Within r²SCAN+D3(BJ)-ATM, FrInO$_{2}$ (space group #122) (+2% [100] uniaxial strain) is found to have a calculated band gap of 2.17 eV.
Within evGW0@r²SCAN, kesterite-type Cu$_{2}$ZnSnSe$_{4}$ (at a pressure of 1.5 GPa) is found to have a calculated band gap of 0.29 eV. In experiments on Cu2ZnSnSe4 (tetragonal (kesterite or stannite), I-4) at ambient pressure, the band gap is 0.95 eV (300 K, spectroscopic ellipsometry).
Al$_{6}$Si$_{5}$ (space group #167) (constrained to the Al$_{6}$Ge$_{5}$ lattice) was studied in r2SCAN meta-GGA, where its calculated band gap equals 0.75 eV.
Hf$_{2}$TiN$_{2}$ (space group #166) (constrained to the Hf$_{2}$ZrN$_{2}$ lattice) was studied in WC, where its calculated band gap equals 0.00 eV.
xenotime-type LuPO$_{4}$ (+3% [001] uniaxial strain) was studied in r²SCAN+D4, where its calculated band gap equals 6.75 eV. In the lab, unstrained LuPO4 (I41/amd) shows a band gap of 8.27 eV (approximate).
Within OFR2, Fe$_{2}$AlSi (space group #123) is found to have a calculated band gap of 0.00 eV.
Within OFR2, Ti$_{2}$Si (space group #189) is found to have a calculated band gap of 0.00 eV.
ordered Cd$_{0.5}$Zn$_{0.5}$Te (space group #156) (constrained to the PbZnTe$_{2}$ lattice) was studied in HISS+SOC, where its calculated band gap equals 0.00 eV.
Within PBEsol+SOC, LaAuSO$_{2}$ (space group #4) is found to have a calculated band gap of 1.13 eV.
cesium sodium rhodium chloride (CsNa₂RhCl₆) (space group R-3) (cell parameters taken from CsAg₂RhCl₆) was studied in HSE06 hybrid DFT, where its calculated band gap equals 3.75 eV.
MoCr$_{7}$ (space group #139) was studied in HSE03, where its calculated band gap equals 0.00 eV.
spinel ZnGa$_{2}$O$_{4}$ (space group #227) (-0.5% [111] uniaxial strain) was studied in DFT-LDA, where its calculated band gap equals 2.53 eV.
ZrSiC$_{2}$ (space group #160) was studied in HSE06 hybrid DFT, where its calculated band gap equals 1.74 eV.
CuAuCdGeS$_{3}$Te (space group #1) (at a pressure of 4 GPa) was studied in HSEsol, where its calculated band gap equals 1.06 eV.
Within HISS+SOC, SrLaAg2Sn2 (space group P-3m1) (on the lattice of SrLaAg2Ge2) is found to have a calculated band gap of 0.00 eV.
Within rVV10, Pd2GeO6 (space group C2/m) is found to have a calculated band gap of 1.08 eV.
Within HSE06 hybrid DFT, Cs$_{2}$NaLiSe$_{2}$ (space group #115) is found to have a calculated band gap of 3.20 eV.
Within DFT-LDA, Sr2CuSi (space group R3m) is found to have a calculated band gap of 0.00 eV.
LaFeF$_{6}$ (space group #225) (under biaxial strain of -1.6% in the (110) plane) was studied in HSE06 hybrid DFT, where its calculated band gap equals 5.15 eV.
Within HSEsol, ZrNiAuAl (space group P-6m2) is found to have a calculated band gap of 0.00 eV.
Within HSE06 hybrid DFT, Nb$_{2}$WAl (space group #225) is found to have a calculated band gap of 0.00 eV.
TaV$_{5}$W$_{2}$ (space group #139) was studied in r²SCAN+SOC, where its calculated band gap equals 0.00 eV.
K2MgH3F (space group Immm) was studied in r2SCAN meta-GGA, where its calculated band gap equals 4.12 eV.
NbN (space group #109) (under biaxial strain of -1.2% in the (001) plane) was studied in HSE06 hybrid DFT, where its calculated band gap equals 0.80 eV. Measurements on unstrained NbN (Fm-3m) find a band gap of 0 eV (a metal, no gap).
Within DFT (PBEsol), VCr$_{2}$ (space group #227) is found to have a calculated band gap of 0.00 eV.
Within evGW0@r²SCAN, Sn$_{2}$Te$_{5}$ (space group #12) is found to have a calculated band gap of 0.80 eV.
pyrochlore Lu$_{2}$Ti$_{2}$O$_{7}$ (space group #227) (at a pressure of 4.5 GPa) was studied in DFT (PBEsol), where its calculated band gap equals 2.58 eV.
IrNi2MgB (space group P4/mmm) was studied in vdW-DF-C09, where its calculated band gap equals 0.00 eV.
Within r²SCAN+SOC, IrPtCu$_{6}$ (space group #123) is found to have a calculated band gap of 0.00 eV.
YNi$_{2}$Ga$_{4}$ (space group #139) was studied in HISS, where its calculated band gap equals 0.00 eV.
Ga$_{2}$Al$_{3}$PSb$_{4}$ (space group #160) was studied in HSE06 hybrid DFT, where its calculated band gap equals 0.67 eV.
AgTlSTe (space group #24) was studied in HSE06 hybrid DFT, where its calculated band gap equals 0.25 eV.